| Crystal | Symmetry | System | Theory | Remark | Result | observed |
|---|---|---|---|---|---|---|
| Y2Au3Al4Sn | C222 | Ga substituting for Al (site 1 of 3), 1 in 12 | r²SCAN+SOC | - | density of states within about 0.4 eV of the Fermi energy 0.292 states/eV per atom | - |
| Rh5 Ti1 Zn2 | I4/mmm | (100) slab, d_slab = 9.8 Å | LDA | - | density of states within about 0.2 eV of the Fermi energy 0.827 states/eV per atom | - |
| La3NbO7 | Pnma | - | PBEsol | - | unit cell dimension a 7.709 angstrom; cell parameter along the b axis 11.08 angstrom; unit cell dimension c 7.622 angstrom | a = 7.747, b = 11.149, c = 7.611 Å (diffraction, on the paper's own axes) |
| C2 Ge1 Pb1 Si16 | Cm | - | SevenNet-0 (machine-learned potential) | doubtful: the cells may differ in a second way, such as a distortion that only some of them made, so their differences needn't come from the stated change | atomic volume 19.5 A^3/atom | - |